{"formula": "monoclinic Cs3Fe3O12Se2", "sg": "C2", "xc": "DFT-PBE", "density [g/cm³]": 3.38, "energy above competing phases [meV/atom]": 40, "cohesive energy [eV/atom]": 4.24}
{"formula": "trigonal Fe2Ga7N9", "sg": "P31m", "xc": "r²SCAN+rVV10", "formation energy [eV/atom]": -0.56}
{"formula": "monoclinic CsLiO3Pb", "sg": "P21/m", "xc": "DFT-HSE06", "computed least direct gap [eV]": 2.91}
{"formula": "monoclinic As2MnS2Se2", "sg": "C2/c", "xc": "r²SCAN+rVV10", "density [g/cm³]": 4.46, "energy above competing phases [meV/atom]": 40, "cohesive energy [eV/atom]": 3.40}
{"formula": "orthorhombic Cr2F6Rb", "sg": "P212121", "xc": "r²SCAN+U", "net magnetic moment [μB/atom]": 0.00}
{"formula": "orthorhombic CrLi2O3", "sg": "Fdd2", "xc": "r²SCAN+U", "volume [Å³/atom]": 8.4}
{"formula": "cinnabar HgTe", "sg": "P3121", "xc": "PBEsol, fully quasi-harmonic", "mean linear thermal expansion at 300 K in the full quasi-harmonic approximation by PBEsol [10⁻⁶/K]": 29.2, "measured": "HgTe (F-43m): linear thermal expansion coefficient = 4.75 10⁻⁶/K (300 K)"}
{"formula": "CoNS", "sg": "Pca21", "xc": "DFT-HSE06", "computed least direct gap [eV]": 2.69}
{"formula": "orthorhombic calcium pentafluoroaluminate", "sg": "Pnma", "case": "compare: mixture", "xc": "RPBE", "volume in RPBE [Å³ per atom]": 14.26, "formation energy in RPBE [eV per atom]": -3.593, "measured": "CaAlF5 (C2/c): volume = 13.09 Å³/atom (diffraction)"}
{"formula": "orthorhombic GeOsS", "sg": "Pmn21", "xc": "DFT-HSE06", "computed least direct gap [eV]": 1.75}
{"formula": "tetragonal CeLa2NiO6", "sg": "P4/mmm", "xc": "DFT-PBE", "volume [Å³/atom]": 14.2}
{"formula": "monoclinic F3IrO2", "sg": "C2/m", "xc": "r²SCAN+D4", "formation energy [eV/atom]": -1.03}
{"formula": "AuOBr", "sg": "Cmme", "xc": "r²SCAN+D4", "computed excess of a free layer's least direct gap over its band gap [eV]": 0.00, "depth of a free layer's highest filled level below the vacuum's [eV]": 7.12, "step in the vacuum level across a free layer [eV]": 0.00, "computed excess of a free layer's band gap over the crystal's [eV]": 0.41, "net moment of a free layer [μB per nm²]": 0}
{"formula": "cubic KORb", "sg": "F-43m", "xc": "r²SCAN+rVV10", "density [g/cm³]": 3.37, "energy above competing phases [meV/atom]": 18, "cohesive energy [eV/atom]": 2.69}
{"formula": "orthorhombic LuNiSn", "sg": "Pnma", "xc": "DFT-PBE", "volume [Å³/atom]": 19.6}
{"formula": "tetragonal yttrium palladium borocarbide", "sg": "I4/mmm", "xc": "DFT-r2SCAN", "formation energy [eV/atom]": -0.55}
{"formula": "BaAs2O6", "sg": "Fd-3m", "xc": "DFT-r2SCAN", "density [g/cm³]": 5.93, "energy above competing phases [meV/atom]": 81, "cohesive energy [eV/atom]": 4.59}
{"formula": "triclinic Al2Ca3O12Te2", "sg": "P1", "xc": "DFT-HSE06", "computed band gap [eV]": 4.14}
{"formula": "Ta6MnNi2", "sg": "I4/mcm", "xc": "DFT-r2SCAN", "bulk modulus [GPa]": 206}
{"formula": "monoclinic Mn3S4", "sg": "C2/m", "xc": "DFT-r2SCAN", "formation energy [eV/atom]": -0.94}
{"formula": "tetragonal O5TaV", "sg": "P4/n", "xc": "DFT-r2SCAN", "computed least direct gap [eV]": 2.41}
{"formula": "orthorhombic vanadium(III) oxybromide", "sg": "Pmmn", "xc": "DFT-HSE06", "computed least direct gap [eV]": 2.95}
{"formula": "rhombohedral Cr3CuFe2S8", "sg": "R-3m", "xc": "DFT-r2SCAN", "volume [Å³/atom]": 17.5}
{"formula": "ZnIn2SnN4", "sg": "Pm", "xc": "DFT-HSE06", "computed least direct gap [eV]": 0.23}
{"formula": "monoclinic LiLuO6Si2", "sg": "C2/c", "xc": "DFT-PBE", "density [g/cm³]": 4.57, "energy above competing phases [meV/atom]": 25, "cohesive energy [eV/atom]": 6.27}
{"formula": "Cs3RbO2", "sg": "R3m", "xc": "r²SCAN+rVV10", "net magnetic moment [μB/atom]": 0.00}
{"formula": "cubic CoMn2Sn", "sg": "F-43m", "xc": "DFT-r2SCAN", "volume [Å³/atom]": 14.7}
{"formula": "cubic Ba2BiCaO6", "sg": "Fm-3m", "xc": "DFT-r2SCAN", "density [g/cm³]": 6.35, "energy above competing phases [meV/atom]": 78, "cohesive energy [eV/atom]": 4.79, "states at Fermi level [per eV per atom]": 0.60}
{"formula": "tetragonal CaMoN2", "sg": "I-42d", "xc": "DFT-PBE", "density [g/cm³]": 4.81, "energy above competing phases [meV/atom]": 363, "cohesive energy [eV/atom]": 5.23, "states at Fermi level [per eV per atom]": 0.62}
{"formula": "cubic Fe5Hf", "sg": "F-43m", "xc": "DFT-PBE", "density [g/cm³]": 9.67, "energy above competing phases [meV/atom]": 7, "cohesive energy [eV/atom]": 5.33, "states at Fermi level [per eV per atom]": 0.67}
{"formula": "tetragonal CsF7Ti2", "sg": "P4/mmm", "xc": "DFT-r2SCAN", "volume [Å³/atom]": 16.9}
{"formula": "CaMgO2", "sg": "Fd-3m", "xc": "r²SCAN+U", "computed band gap [eV]": 4.59}